We ran HSE on In2SeS (P-6m2, #187) (-1% uniaxial strain parallel to [11-20]) and found that its computed smallest direct gap is 1.192 eV.

We ran GW (G₀W₀@PBE) on LaAlSe3 (I-4m2) and found that its computed smallest direct gap is 1.248 eV.

When unstrained KBr (Fm-3m) is measured, the band gap is 7.6 eV. We ran GW (G₀W₀@PBE) on potassium bromide (Fm-3m, #225) (in the KI lattice) and found that its computed smallest direct gap is 6.781 eV.

In experiments on SnS2 (CdI2 type, P-3m1), the smallest direct gap is 2.88 eV (single crystal, forbidden direct transitions, optical absorption). We ran HSE on 4H-tin disulfide and found that its computed smallest direct gap is 2.223 eV.

When CdSnO2 (P4mm, #99) is calculated with r²SCAN+D3(BJ), the computed smallest direct gap is 1.277 eV.

In experiments on HfO2 (phase not stated) at ambient pressure, the smallest direct gap is 5.9 eV. We ran HSE06@PBE on HfO2 (P6422) (at 2 GPa) and found that its computed smallest direct gap is 6.330 eV.

We ran HSE on a 2D sheet of W2Te3S (in-plane strain: -1.5%, biaxial) and found that its computed smallest direct gap is 1.838 eV.

Measurements on unstrained SrTiO3 (perovskite, I4/mcm) find a band gap of 3.26 eV (single crystal, 3 K, optical absorption). We ran GGA-PBE on antiferrodistortive strontium titanate (biaxial ε∥ = +1.5%, (001) plane) and found that its computed smallest direct gap is 1.865 eV.

We ran LAK on NbTaLuLaO8 (P2, #3) (biaxial ε∥ = -2%, (010) plane) and found that its computed smallest direct gap is 4.260 eV.

When a 2D sheet of Pb4Te3Se is calculated with DFT-LDA, the computed smallest direct gap is 1.093 eV.

Experiment gives Tl3AsSe3 (R3m) at ambient pressure a band gap of 1.3 eV. We ran HSE06@PBE on thallium arsenic selenide (R3m, #160) (external pressure of 1 GPa) and found that its computed smallest direct gap is 0.963 eV.

When TiHfBiLiO6 (F-43m, #216) (external pressure of 6 GPa) is calculated with HSEsol, the computed smallest direct gap is 2.519 eV.

When Ga2AsCl (Pmn21, #31) (biaxial ε∥ = +1%, (001) plane) is calculated with HSE06@PBE, the computed smallest direct gap is 1.521 eV.

We ran r²SCAN on GaB5P6 (Cm, #8) and found that its computed smallest direct gap is 0.630 eV.

When Ti2ZrPb3O9 (Pmm2, #25) is calculated with GGA-PBEsol, the computed smallest direct gap is 2.262 eV.

We ran HSE06@PBE on AlNaAsI (Fmmm, #69) (ε_biax = +1% in the (010) plane, all other strains zero) and found that its computed smallest direct gap is 2.010 eV.

We ran vdW-DF-C09 on MgGeO2 (Amm2, #38) and found that its computed smallest direct gap is 1.500 eV.

We ran rev-vdW-DF2 on Ge4S2SeTe (Pm, #6) (+2% uniaxial deformation along [100], cell otherwise fixed) and found that its computed smallest direct gap is 0.832 eV.

When MnNaAs (P4/nmm, #129) (biaxial ε∥ = -2.4%, (110) plane) is calculated with GGA-PBE, the computed smallest direct gap is 0.426 eV.

Experiment gives ZnS (P63mc) a band gap of 3.85 eV (4H). When 4H-zinc sulfide is calculated with r²SCANh, the computed smallest direct gap is 3.527 eV.

We ran HSE03 on TiSe2O6 (P21/c, #14) (biaxial ε∥ = +1.5%, (100) plane) and found that its computed smallest direct gap is 3.837 eV.

When Ge8SSe7 (Pm, #6) is calculated with HSE06@PBE, the computed smallest direct gap is 1.230 eV.

When a 2D sheet of hafnium disulfide (in-plane strain: +3%, biaxial) is calculated with r²SCAN, the computed smallest direct gap is 2.467 eV.

We ran GGA-PBE on In5AlP6 (P-4m2) (+1.2% uniaxial strain along [001]) and found that its computed smallest direct gap is 0.713 eV.

We ran r²SCAN+D3(BJ) on Ga3InSeS3 (P3m1, #156) (ε_biax = +1.6% in the (0001) plane, all other strains zero) and found that its computed smallest direct gap is 1.268 eV.

We ran LAK on ZnMgSi2N4 (P21, #4) (+1.6% uniaxial strain parallel to [100]) and found that its computed smallest direct gap is 4.861 eV.

When ZnMg3O4 (C2/m, #12) is calculated with HSE06@PBE, the computed smallest direct gap is 5.226 eV.

When YAlO3 (P3m1, #156) (ε_biax = +2% in the (0001) plane, all other strains zero) is calculated with GGA-PBE, the computed smallest direct gap is 2.547 eV.

In experiments on unstrained ZnSiAs2 (chalcopyrite, I-42d), the smallest direct gap is 2.13 eV (298 K). We ran PBE0@PBE on chalcopyrite ZnSiAs2 (I-42d) (-3% biaxial strain in the (001) plane) and found that its computed smallest direct gap is 2.575 eV.

Experimentally, unstrained AlAs (F-43m) has a smallest direct gap of 3.13 eV (Gamma-Gamma). We ran HSE on zinc blende aluminum arsenide (in the GaAs lattice) and found that its computed smallest direct gap is 2.957 eV.

We ran PBE0@PBE on AlGaN2 (Cm, #8) (biaxial ε∥ = -1%, (100) plane) and found that its computed smallest direct gap is 5.060 eV.

When Ag3NaI4 (P-43m, #215) (ε_biax = +1.5% in the (001) plane, all other strains zero) is calculated with HSE06@PBE, the computed smallest direct gap is 2.866 eV.